First-principles data

- beta-mercury sulfide (F-43m), I_S, 1 of 16 replaced: DFT (PBEsol) lattice constant a 5.945 Å, mean distance from the doped site to its 4 nearest neighbours 3.021 Å, change in volume per atom 3.182 %
- GeMo3Si5 (Fmm2), As_Si (next to 3 Ge, 5 Mo and 2 Si), 1 of 15 replaced: DFT (r2SCAN) lattice constant a 4.573 Å, lattice constant b 13.72 Å, lattice constant c 7.896 Å, mean distance from the doped site to its 10 nearest neighbours 2.663 Å, change in volume per atom 0.935 %
- Ge2N4Sn (P2_1/m), Sb_Ge (site 1 of 2), 1 of 12 replaced: DFT (PBEsol) lattice constant a 8.338 Å, lattice constant b 3.229 Å, lattice constant c 8.339 Å, mean distance from the doped site to its 4 nearest neighbours 2.024 Å, change in volume per atom 1.997 %
- CrSe4W (P-6m2), Bi_Se (next to 3 W), 1 of 16 replaced: rev-vdW-DF2 lattice constant a 3.257 Å, lattice constant c 13.18 Å, mean distance from the doped site to its 3 nearest neighbours 2.890 Å, change in volume per atom 2.265 %
- GeO8Si2Sn (P1): DFT (r2SCAN) lattice constant a 5.001 Å, lattice constant b 5.018 Å, lattice constant c 7.234 Å
- bismuth pentafluoride (I4/m): PBE+D3(BJ) (remark: doubtful) lattice constant a 6.673 Å; vs experiment: a = 6.565, c = 4.23 Å (tetragonal)
- Cu3Au-type NaPb3: DFT (PBEsol) lattice constant a 4.851 Å, density 9.375 g/cm³, mean distance to the nearest neighbour 3.430 Å, shortest distance between two atoms 3.430 Å; vs experiment: a = 4.88 Å (fcc)
- GeNi2Pd2Si3 (Pm): DFT (PBE) lattice constant a 5.568 Å, lattice constant b 3.380 Å, lattice constant c 5.988 Å
- Mo3S4Se4W (P3m1): PBE+D3(BJ) lattice constant a 3.212 Å, lattice constant c 24.87 Å
- CeCuSb2 (P4/nmm): DFT (PBEsol) lattice constant a 4.331 Å, lattice constant c 9.617 Å, density 8.231 g/cm³, mean distance to the nearest neighbour 2.885 Å, shortest distance between two atoms 2.650 Å; vs experiment: a = 4.337, c = 10.233 Å (tetragonal ZrCuSi2-type, single crystal)
- cubic gallium phosphide: DFT (r2SCAN) lattice constant a 5.451 Å; vs experiment: a = 5.45 Å (zincblende, table headed low temperature)
- GaInS3 (R32), Si_Ga, 1 of 6 replaced: DFT (PBE) lattice constant a 6.444 Å, lattice constant c 17.37 Å, mean distance from the doped site to its 6 nearest neighbours 2.404 Å, change in volume per atom 0.273 %
- Ag2BaO4Zr (C2/m): DFT (PBEsol) lattice constant a 12.50 Å, lattice constant b 3.439 Å, lattice constant c 6.719 Å, density 5.915 g/cm³, mean distance to the nearest neighbour 2.103 Å, mean distance from Zr to its 6 nearest neighbours 2.133 Å
- ordered GaTe0.75S0.25 (P1), Zn_Ga (site 4 of 4), 1 of 16 replaced: r²SCAN+D3(BJ) lattice constant a 3.977 Å, lattice constant b 6.856 Å, lattice constant c 8.482 Å, mean distance from the doped site to its 4 nearest neighbours 2.557 Å, change in volume per atom -1.327 %
- HPSr2 (P3m1), Ba_Sr (6-fold site), 1 of 18 replaced: DFT (PBEsol) lattice constant a 4.416 Å, lattice constant c 6.834 Å, mean distance from the doped site to its 6 nearest neighbours 3.073 Å, change in volume per atom 0.652 %
- SSeTe2W2 (P3m1), Bi_Se, 1 of 4 replaced: r²SCAN+D3(BJ) lattice constant a 3.386 Å, lattice constant c 13.62 Å, mean distance from the doped site to its 3 nearest neighbours 2.855 Å, change in volume per atom 1.591 %
- ThTiB4 (Cmmm), C substituting for B (site 2 of 3), 6.25% C: DFT (r2SCAN) lattice constant a 7.514 Å, lattice constant b 9.667 Å, lattice constant c 3.726 Å, mean distance from the doped site to its 3 nearest neighbours 1.870 Å, change in volume per atom -1.321 %
- BeTe (F-43m): DFT (PBEsol) lattice constant a 5.607 Å, density 5.147 g/cm³, mean distance to the nearest neighbour 2.428 Å, mean distance from Te to its 4 nearest neighbours 2.428 Å; vs experiment: a = 5.59 Å (zincblende), density = 5.09 g/cm³ (zincblende, calculated density)
- GaAlAsSb (R3m), O substituting for As, 1 in 7: DFT (PBE) lattice constant a 4.155 Å, lattice constant c 20.78 Å, mean distance from the doped site to its 4 nearest neighbours 2.253 Å, change in volume per atom -3.096 %
- indium phosphide, film, in (10-10) orientation,, thickness ≈ 10 Å: DFT (PBE) lattice constant a 3.884 Å, lattice constant b 6.616 Å, mean distance to the nearest neighbour 2.753 Å, height between the outermost atoms 9.061 Å
- HgTe (P3221): DFT (r2SCAN) lattice constant a 4.685 Å, lattice constant c 10.41 Å
- Hf3N4Nb (C2/m), Na_Hf (site 2 of 2), dopant: Na, 8.33%: DFT (PBEsol) lattice constant a 10.44 Å, lattice constant b 3.148 Å, lattice constant c 5.513 Å, mean distance from the doped site to its 6 nearest neighbours 2.299 Å, change in volume per atom 0.032 %
- Mo2N4NbTi (P2/m), W_Mo (site 2 of 2), dopant: W, 25%: DFT (r2SCAN) lattice constant a 4.977 Å, lattice constant b 2.870 Å, lattice constant c 5.674 Å, mean distance from the doped site to its 6 nearest neighbours 2.176 Å, change in volume per atom 0.051 %
- NaTh3 (Pm-3m), Zr_Na, 1 of 8 replaced: DFT (r2SCAN) lattice constant a 5.017 Å, mean distance from the doped site to its 12 nearest neighbours 3.483 Å, change in volume per atom -0.431 %